First-principles data

DFT-PBE predicts that cubic SbK3 in Fm-3m, no. 225 has a cell volume per atom of 38.4 Å3/atom. In the lab, it shows a volume of 38.29 Å³/atom (diffraction).
DFT-r2SCAN gives Ag1 Bi1 S4 Zn1 in I-4, no. 82 (at 0.5 GPa) a cell volume per atom of 24.6 Å3/atom.
DFT-PBE predicts that ordered Ge0.5Si0.5O2 in I4_1md, no. 109 has a cell volume per atom of 8.9 Å3/atom.
DFT-r2SCAN gives ordered Zr0.5Ti0.5N in R-3m, no. 166 a cell volume per atom of 10.8 Å3/atom.